First-principles data

compound, symmetry, system, method, result, experimental value
AuAgIn, F-43m, -, PBEsol, elastic stiffness c44 2.03 GPa; Hill-averaged Poisson ratio 0.490; longitudinal acoustic velocity (polycrystalline average) 2.906 km/s; polycrystalline transverse sound velocity 0.408 km/s; Debye temperature (elastic) 49.97 K, -
PtCuAl2, P4/mmm, -, PBEsol, "elastic stiffness c13 159.6 GPa; elastic stiffness c33 184.5 GPa; elastic stiffness c44 93.21 GPa; direction-averaged ω_p 7.418 eV; bare in-plane plasma frequency ω_p,ab 7.169 eV; c-axis Drude plasma frequency 7.892 eV", -
KO3Br, R3m, -, PBEsol+D3(BJ), mean atomic volume 15.8 A^3/atom, volume = 16.95 Å³/atom (diffraction)
fluorite-type SrCl2, -, -, HSE06@PBE, calculated minimum vertical band gap 6.859 eV, band gap = 7.5 eV
InAlN2, R3m, -1.6% biaxial strain in the (0001) plane, PBE, harmonic average of the effective mass of holes over crystal directions 0.353 m₀, -
rock-salt LaTe, Fm-3m, -, r2SCAN, mean free path of electrons at 300 K 4.877 nm, -
ordered Si0.5Sn0.5, P63mc, (0001) in-plane biaxial strain of +2.25%, r2SCAN, unit-cell edge length a 4.333 angstrom; c lattice constant 6.941 angstrom; mass density 4.319 g/cm3; mean nearest-neighbour distance 2.623 angstrom; shortest Si–X distance (X in the first shell) 2.623 angstrom; longest Si bond length in the first coordination shell 2.641 angstrom, -
MgGeN2, R-3m, -, PBEsol, bulk elastic modulus 198 GPa, -
ordered Zr0.5Ti0.5C, P4/mmm, -, PBE, mean atomic volume 11.7 A^3/atom, -
Ca2As, I4/mmm, -, PBEsol, G_H 32.62 GPa; VRH Young's modulus 77.26 GPa; elastic stiffness c11 74.56 GPa; elastic stiffness c12 13.27 GPa; elastic stiffness c13 20.85 GPa; elastic stiffness c33 119.0 GPa, -
half-Heusler TiPtGe, F-43m, at 12 GPa, LDA, calculated bandgap energy 0.92 eV, -
LaAlGe, I41md, at p = 1.5 GPa, r2SCAN, mean atomic volume 23.1 A^3/atom, LaAlGe (I41md) at ambient pressure: volume = 23.23 Å³/atom (diffraction)
CuAu-ordered InGaP2, P-4m2, -1.5% biaxial strain in the (001) plane, HSE06@PBE, calculated minimum vertical band gap 1.841 eV, "unstrained Ga0.5In0.5P (alloy, F-43m): band gap = 1.9 eV (298 K, direct, disordered, lattice-matched to GaAs, spectroscopic ellipsometry)"
cubic BAs, F-43m, (001) in-plane biaxial strain of -1.5%, WC, harmonic average of the effective mass of holes over crystal directions 0.229 m₀, -
ordered Mg0.5Zn0.5O, P4/mmm, (110) in-plane biaxial strain of +1.6%, PET-MAD-S 1.6 (machine-learned potential), energy relative to the unstrained structure 4.107 meV/atom; mean biaxial stress (tension positive) 4.138 GPa, -
NaAsCO, R3m, -, LDA, mean atomic volume 25.7 A^3/atom, -